Computed values

* BeZnSeTe in P3m1: PBEsol on HSE06 bands + spin-orbit coupling orientation-averaged electron mobility at 300 K 792.8 cm²/(V s), μ<sub>e</sub>,ab (300 K) 780.8 cm²/(V s), c-axis component of the electron mobility tensor at 300 K 816.8 cm²/(V s), electron mobility at 300 K averaged over directions in the strained plane 780.8 cm²/(V s), mobility of electrons along the normal to the strained plane at T = 300 K 816.8 cm²/(V s), hole mobility at 300 K averaged over x, y and z 215.7 cm²/(V s)
* indium nitride (InN), (0001) biaxial strain, ε = -1.2%: TPSS volume 15.8 Å^3/atom; vs observed: unstrained InN (P63mc): volume 15.39 Å³/atom (diffraction)
* 4H-zinc sulphide: PW91 calculated E<sub>g</sub> (direct) 2.226 eV; vs observed: band gap 3.85 eV (4H)
* AlBNAs in R3m, (10-10) biaxial strain, ε = +2.4%: LAK calculated band gap E<sub>g</sub> 0.84 eV
* rock-salt barium selenide: LDA Poisson's ratio (Hill) 0.269, v<sub>L</sub> (polycrystal) 3.814 km/s, transverse wave speed c<sub>T</sub> in a polycrystalline solid 2.144 km/s, elastic-constant Debye temperature T<sub>D</sub> 218.9 K
* ordered Sc<sub>0.75</sub>Al<sub>0.25</sub>N in I4/mmm: PBEsol shear modulus (VRH average) 166.0 GPa, Hill-averaged Young's modulus 397.6 GPa, elastic tensor component C<sub>11</sub> 408.0 GPa, elastic tensor component C<sub>12</sub> 111.6 GPa, elastic tensor component C<sub>13</sub> 126.0 GPa
* tetragonal PbTiO3 in P4mm, at 20 GPa: PBEsol elastic tensor component C<sub>11</sub> 454.9 GPa, elastic tensor component C<sub>12</sub> 177.5 GPa, elastic tensor component C<sub>13</sub> 182.0 GPa, elastic tensor component C<sub>33</sub> 362.9 GPa; vs observed: PbTiO3 (P4mm) at ambient pressure: C13 99 GPa (single crystal, Brillouin scattering); PbTiO3 (perovskite, P4mm) at ambient pressure: C11 235 GPa (300 K, Brillouin scattering); PbTiO3 (tetragonal, P4mm) at ambient pressure: C12 90 GPa, C33 66 GPa
* C15 ZrZn<sub>2</sub> in Fd-3m, uniaxial strain ∥ [001]: -3%, transverse dimensions constant: r2SCAN electronic density of states near the Fermi level (within about 0.2 eV) 1.175 states/eV per atom, strain-induced change in total energy 9.435 meV atom⁻¹, uniaxial stress (+ tensile, − compressive) -6.340 GPa
* NaCl-type lutetium monosulfide, (001) biaxial strain, ε = -0.75%: PBE electronic density of states near the Fermi level (within about 0.2 eV) 0.422 states/eV per atom, average Fermi velocity 9.126 10⁵ m/s, strain-induced change in total energy 2.172 meV atom⁻¹, ⟨σ<sub>∥</sub>⟩ (tension positive) -2.168 GPa
* rock-salt magnesium selenide in Fm-3m, uniaxially strained by -1.5% along [110]: PBEsol (remark: doubtful) average electron effective mass 0.29 m_0
* antifluorite lithium sulfide, P = 15 GPa: WC volume 12.3 Å^3/atom; vs observed: Li2S (Fm-3m) at ambient pressure: volume 15.62 Å³/atom (diffraction)
* Zr<sub>2</sub>RuC (zirconium ruthenium carbide) in P6<sub>3</sub>/mmc: PBEsol (remark: without LO-TO splitting) highest-frequency Γ mode without LO–TO splitting 535 cm⁻¹
* Hf<sub>2</sub>TiC<sub>2</sub>N in P-3m1: r2SCAN frequency of the lowest Γ-point optical mode (negative values denote imaginary frequencies) 101.9 cm⁻¹
* B2 W<sub>0.5</sub>Mo<sub>0.5</sub>: r2SCAN bulk resistivity at room temperature 6.2 μΩ-cm
* AlBPSb in P3m1: PBE0 calculated band gap E<sub>g</sub> 2.03 eV
* NaYSe2 in R-3m: PBEsol density 4.488 g/cc, average nearest-neighbor distance 2.886 Å, lattice parameter a 4.088 Å, c-axis lattice parameter 20.70 Å, average nearest-neighbor distance at the 6-coordinate Na site 3.004 Å; vs observed: a = 4.118, c = 20.82 Å (α-NaFeO2 type, hexagonal axes)